At the r2SCAN+U level, Sr2ZnFeO6 (Fm-3m) shows a magnetisation of 0.40 T and a spin polarisation at Fermi level of -94 %.
According to DFT-r2SCAN, Ca4RhAu (P4/mmm) has a volume of 29 Å³/atom.
According to r2SCAN+U, perovskite KNiF3 (Pm-3m) has a gap slope with pressure of 13.4 meV/GPa, a theoretical gap slope with log volume of -1.16 eV, a theoretical least direct gap slope with log volume of -1.25 eV, a log moment slope with log volume of 0.06 and a hydrostatic bulk modulus of 86.0 GPa. Experiment gives it a bulk modulus of 85 GPa (from the measured elastic constants of Rousseau et al. 1974).
At the DFT-r2SCAN level, SrPdCu (Imma) shows a nearest neighbours (Cu–Cu) of 2.64 Å, a nearest neighbours (Pd–Cu) of 2.74 Å and a nearest neighbours (Sr–Pd) of 3.15 Å.
According to DFT-r2SCAN, ZrNiAl2 (R-3m) has an interband ε2 (3 eV) of 14 and an interband ε2 (5 eV) of 11.
According to DFT-r2SCAN, Pd3CuGa (Cmcm) has a quadrupole coupling size (Ga) of 2.77 MHz and a highest NQR line (Ga) of 1.39 MHz.
According to DFT-r2SCAN, Ti2RhPdGa2 (P-6m2) has an interband ε2 (0.5 eV) of 54, an interband ε2 (0.75 eV) of 56, an interband ε2 (1 eV) of 42, an interband ε2 (1.25 eV) of 33, an interband ε2 (1.5 eV) of 24 and an interband ε2 (2 eV) of 20.
At the r2SCAN+rVV10 shifted to the HSE06 gap level, ordered W0.25Mo0.75Se2 (P-6m2) shows a theoretical onset above band gap of 0.45 eV, an onset of direct absorption at 10 per μm of 1.98 eV, a direct absorption at 589 nm of 13 per μm and an efficiency of an ideal solar cell 0.5 μm thick by direct absorption of 19.7 %.